Calculations on Cs2SnBrI5 (I4mm) with PET-MAD-S 1.6 (machine-learned potential) (remark: without LO-TO splitting) yield a top zone-centre optical mode of 183 cm-1. Calculations on TaPtAs2Br2 (Pm) (ε_[010] = +1%, uniaxial) with PBE+D3(BJ) yield a DOS near E_F (about ±0.2 eV) of 0.383 states/eV per atom. Calculations on the Ga-Al compound GaAl (R-3m) (+3% biaxial (10-10) strain at constant perpendicular cell length) with PBEsol (remark: doubtful) yield a strain energy of 12.23 meV per atom. With SevenNet-0 (machine-learned potential), we obtain for ScAl3O6 (R-3) an arithmetic mean of the Voigt and Reuss shear moduli of 106.1 GPa, an E_VRH of 272.4 GPa, a highest Γ-point phonon frequency of the simulation cell of 755.1 cm-1, a relative energy E_rel (reference: R3 ordering) of 12.78 meV per atom, a VRH Poisson's ratio of 0.284 and a polycrystalline longitudinal elastic wave velocity v_l of 9.523 km/s. With WC, we obtain for hafnium tantalum carbide (HfTa2C3) (I4/mmm) (ε_[100] = +1.6%, uniaxial) a DOS near E_F (about ±0.2 eV) of 0.286 states/eV per atom. Calculations on beryllium magnesium oxide (Be3MgO4) (I-42m) with PBEsol (remark: doubtful) yield a m_h* (harmonic average over directions) of 1.052 m0. With rev-vdW-DF2, we obtain for molybdenum rhenium telluride (MoReTe4) (P-6m2) (at 6 gigapascals) a volume of 22.7 Å³ per atom. With GFN1-xTB (tight binding), we obtain for Ga4P3As (Cm) (+3% strain along [010], no Poisson relaxation) a strain energy of 7.174 meV per atom and a uniaxial tensile stress (negative in compression) of 3.264 GPa. Calculations on cadmium zinc telluride (CdZnTe2) (P3m1) with LDA yield a volume of 30.4 Å³ per atom. Calculations on fluorite-type PbF2 with r²SCAN yield a volume of 17.3 Å³ per atom. Measurements on PbF2 (Fm-3m) find a volume of 17.46 Å³/atom (diffraction). With PBE, we obtain for zirconium nitride (ZrN) (P63/mmc) ((0001)-plane biaxial strain: -1.5%) a lowest ω_opt(Γ) (< 0 if imaginary) of 176.8 cm-1. Calculations on YScO3 (R3c) (on the lattice of YLuO3) with HSE06 yield a calculated minimum direct band gap of 6.090 eV. With PBEsol, we obtain for cubic BaNbO3 a K_0 of 186 GPa. Calculations on PbNdZnTaO6 (F-43m) (at 20 GPa) with LAK yield a magnetization M of 0.32 μB per atom. With MACE-MPA-0 (machine-learned potential), we obtain for hafnium titanium sulfide (HfTiS4) (Cmmm) an arithmetic mean of the Voigt and Reuss shear moduli of 28.84 GPa, an E_VRH of 77.57 GPa, a VRH Poisson's ratio of 0.345, a polycrystalline longitudinal elastic wave velocity v_l of 5.118 km/s, a transverse acoustic velocity v_T in polycrystalline form of 2.490 km/s and an elastic Debye temperature θ_D of 301.4 K. With PBEsol, we obtain for yttrium gallium aluminum nitride (YGaAl2N4) (Cm) an electron band mass of 0.24 m0. With PBE0@PBE, we obtain for CaF2 (Fm-3m) (+1.5% uniaxial strain along [110]) a calculated E_gap of 10.16 eV. Experiment gives unstrained CaF2 (Fm-3m) a band gap of 11.8 eV. Calculations on Al5P2As2Sb (Imm2) with PBEsol yield an arithmetic mean of the Voigt and Reuss shear moduli of 38.59 GPa, an E_VRH of 98.42 GPa, a VRH Poisson's ratio of 0.275, a theoretical Vickers hardness (H_v, empirical model) of 5.827 GPa and a polycrystalline longitudinal elastic wave velocity v_l of 6.073 km/s. Calculations on potassium lanthanum titanium oxide (KLaTi2O6) (Amm2) (ε_[001] = +1%, uniaxial) with PBE yield a strain energy of 0.477 meV per atom and a uniaxial tensile stress (negative in compression) of 1.518 GPa. Calculations on aluminum tantalum oxide (AlTaO4) (P-4m2) with PBEsol yield a lowest ω_opt(Γ) (< 0 if imaginary) of -59.77 cm-1. Calculations on gallium germanide (GaGe) (I-4m2) with PBEsol yield a formation enthalpy of 0.10 eV per atom. Calculations on lithium gold aluminum nitride (Li2AuAlN2) (Pmn21) with PET-MAD-S 1.6 (machine-learned potential) yield a volume of 11.8 Å³ per atom. With PBE, we obtain for yttrium scandium gallium nitride (YSc2GaN4) (R3m) (in the YSc2InN4 lattice) (remark: without LO-TO splitting) a top zone-centre optical mode of 569 cm-1. Calculations on θ-Ni2Si (P63/mmc) with PBE (remark: doubtful: the average over energy may be far from the value at the Fermi level itself, and can even change the other way) yield a DOS near E_F (about ±0.2 eV) of 0.555 states/eV per atom. Calculations on Co2TeS2O8 (C2/c) with PBE+U yield a largest local magnetic moment (spin contribution) of 2.730 Bohr magnetons. Calculations on VPtS4 (P2/m) (at 1 GPa) with PBE+D3(BJ) yield an a of 5.047 Å, a b of 3.394 Å, a unit-cell edge length c of 5.962 Å, a density of 6.086 g/cm^3, a mean NN distance of 2.367 Å and a d_min(Pt–first shell) of 2.378 Å. Calculations on Ga2PSb (P3m1) with LDA (VWN) yield a total DOS at the Fermi energy of 0.067 states/eV per atom. Calculations on Y2Zr2O7 pyrochlore ((001)-plane biaxial strain: -0.8%) with r²SCAN+rVV10 yield a strain energy of 1.760 meV per atom and a mean in-plane stress σ_∥ (positive = tensile) of -2.837 GPa. With r²SCAN, we obtain for Be2YN2Cl (P-6m2) an electron band mass of 1.11 m0. With r²SCAN, we obtain for Sn6S5Se (P2/m) a volume of 25.0 Å³ per atom. With PBEsol, we obtain for TlGaSeTe (P4mm) (at 2 GPa) (remark: doubtful) a volume of 24.0 Å³ per atom. Calculations on sodium lithium hydride (NaLi2H3) (P-3m1) (ε_[11-20] = -1%, uniaxial) with MACE-MPA-0 (machine-learned potential) yield a strain energy of 0.227 meV per atom and a uniaxial tensile stress (negative in compression) of -0.726 GPa.